First-principles data

Task: estimate the DFT (PBE) result for Cs$_2$GeO$_3$ in Cmc2$_1$, no. 36.
Answer: atomic volume 23.5 Å³/atom
As measured, Cs2GeO3 (P21/c) has a volume of 22.51 Å³/atom (diffraction).